DFT results

| Crystal | Space group | System | Method | Calculated direct gap Eg,dir [eV] | observed |
|---|---|---|---|---|---|
| c-BAs | - | under biaxial strain of +2.25% in the (001) plane | GW (G0W0@PBEsol) | 3.715 | unstrained BAs (zinc blende, F-43m): smallest direct gap 4.12 eV (300 K, spectroscopic ellipsometry) |
| β-AgI | P63mc | - | DFT-PBEsol | 1.233 | band gap 2.8 eV (wurtzite, 300 K) |
| zinc-blende BeTe | - | under biaxial strain of +2.25% in the (001) plane | GW (G0W0@PBE) | 4.472 | unstrained BeTe (zinc blende, F-43m): smallest direct gap 4.1 eV (300 K, optical reflection) |
| w-AlN | - | under biaxial strain of +0.5% in the (0001) plane | GW (G0W0@PBE) | 5.660 | unstrained AlN (2H, P63mc): band gap 6.2 eV (direct) |
| Al₃NP₂ | P3m1, trigonal | using the Ga₃NP₂ cell parameters | hybrid DFT (HSE06) | 0.904 | - |
| Ruddlesden-Popper Sr₂TiO₄ | - | uniaxial strain ∥ [001]: -1.5%, transverse dimensions constant | DFT (LDA) | 2.081 | - |
| ScGaN2 | P3m1 | - | GW (G0W0@PBE) | 3.195 | - |
| K2S | Fm-3m | at 2 GPa | DFT-PBE | 2.837 | - |